Formula  Symmetry  System  Functional  Remark  Result  expt.
chalcopyrite ZnSnAs₂  -  under an applied pressure of 6 GPa  PBE  -  volume per atom 24.0 Å^3/atom  ZnSnAs2 (I-42d) at ambient pressure: volume 25.04 Å³/atom (diffraction)
rhombohedral Hg₄SeTe₃  No. 160  biaxially strained by -3% in the (0001) plane  PBEsol  -  strain energy E_s 14.61 meV atom⁻¹; average in-plane normal stress (+ tensile, − compressive) -2.356 GPa  -
chalcopyrite-type ZnGeP₂  -  uniaxial strain ∥ [001]: +1%  optB88-vdW  -  volume per atom 20.9 Å^3/atom  unstrained ZnGeP2 (I-42d): volume 20.05 Å³/atom (diffraction)
tetragonal Li₂PbGeS₄  No. 121  -  HSE06  -  computed E_gap 3.07 eV  band gap 2.41 eV
tetragonal Ba₂ZrTiO₆  No. 99  biaxially strained by +2% in the (001) plane  PBE  doubtful  hole effective mass m_h* harmonically averaged over directions 1.234 m₀  -
T1-phase NaNbO₃  -  biaxially strained by -4.5% in the (001) plane  PBEsol  -  longest Nb bond length in the first coordination shell 2.006 Å; out-of-plane strain normal to (001) 2.252 %  -
EuMg2Bi2  P-3m1  +0.8% biaxial strain in the (0001) plane  PBEsol  -  volume per atom 30.4 Å^3/atom  unstrained EuMg2Bi2 (P-3m1): volume 30.90 Å³/atom (173 K, diffraction)
Sn2GeSi5  P3m1  -  SevenNet-l3i5 (machine-learned potential)  -  C44 26.04 GPa  -
monoclinic HfTi₃VN₅  No. 8  -  MACE-MPA-0 (machine-learned potential)  -  modulus of rigidity (Hill average) 136.3 GPa; Young's modulus (Voigt–Reuss–Hill average) 344.6 GPa; Voigt-Reuss-Hill Poisson ratio ν_VRH 0.265; longitudinal wave velocity of the polycrystalline aggregate 7.554 km s⁻¹; isotropic aggregate V_S 4.274 km s⁻¹; Debye temperature (elastic) 659.9 K  -
CePbAl2O6  R32  -  SevenNet-l3i5 (machine-learned potential)  without LO-TO splitting  highest Γ-point phonon frequency 702 1/cm  -
Ge6Si5C  P3m1  -1.6% biaxial strain in the (11-20) plane  PBEsol  -  unit cell dimension a 3.766 Å; unit cell dimension c 18.61 Å; D_calc 4.219 g/cc; average nearest-neighbor distance ⟨d_NN⟩ 2.270 Å; minimum first-shell distance around C 1.997 Å; longest C bond length in the first coordination shell 2.270 Å  -
Ti2TaPd3Si3  Amm2  +4.5% shear strain between [010] and [100]  LDA  -  DOS within ~0.2 eV of E_F 0.507 states/eV per atom  -
MoTe₂  -  nanosheet, uniaxial strain ε_yy = -1.6%, y in-plane and ⊥ shortest lattice vector  CHGNet 0.3.0+D3(BJ) (machine-learned potential)  -  strain energy E_s 1.764 meV atom⁻¹; in-plane uniaxial stress (+ tensile, − compressive) -1.052 N/m  -
trigonal WMoSe₄  No. 164  -  GFN1-xTB (tight binding)  -  volume per atom 19.3 Å^3/atom  -
rhombohedral Zn₂SnGeO₆  No. 146  -  PBE  -  unit cell dimension a 5.211 Å; unit cell dimension c 13.75 Å; D_calc 6.442 g/cc; average nearest-neighbor distance ⟨d_NN⟩ 1.967 Å  -
monoclinic Pd₃Fe  No. 12  with the lattice vectors of Ni₃Fe  PBE  -  DOS within ~0.2 eV of E_F 0.849 states/eV per atom; Fermi velocity averaged over the Fermi surface 3.745 10⁵ m/s; spin polarisation of the electronic states near the Fermi level -32.45 %; largest single-site spin moment (m_max) 2.859 Bohr magnetons  unstrained Pd3Fe (Cu3Au type, Pm-3m): ordered moment 2.73 μB (for Fe, 300 K, neutron diffraction and magnetization)
monoclinic Sn₂GeSiO₈  No. 6  biaxially strained by +0.5% in the (001) plane  GW (G0W0@PBE)  -  computed E_gap 2.73 eV  -
monoclinic CaLuScTe₂Se₂  No. 10  -  PET-OMat-S (machine-learned potential)  -  heat of formation -1.60 eV/atom  -
3R-MoSe₂  -  biaxially strained by +2% in the (0001) plane  PBE+D3(BJ)  without LO-TO splitting  highest Γ-point phonon frequency 340 1/cm  MoSe2 (2H, P63/mmc): highest zone-centre phonon 353 cm⁻¹ (few layers, film, 2 layers, 300 K, confocal Raman)
hexagonal Cs₃AuSe  No. 194  -  rSCAN  -  hole effective mass m_h* harmonically averaged over directions 3.083 m₀  -
monoclinic Co₂CuAl₃  No. 12  -  PBE  -  magnetic moment 0.18 μ_B/atom  -
Fe3Co3Pb2C2  Pmmm  -  LDA  -  computed E_gap 0.00 eV  -
tetragonal PbSi₄C₃Ge₂  No. 119  -  PBE  -  DOS within ~0.2 eV of E_F 0.116 states/eV per atom  -
rhombohedral Cr₂Te₃  No. 148  -  PET-OMat-S (machine-learned potential)  -  modulus of rigidity (Hill average) 26.55 GPa; Young's modulus (Voigt–Reuss–Hill average) 63.20 GPa; C11 71.07 GPa; C12 17.10 GPa; C13 19.98 GPa; C33 51.90 GPa  -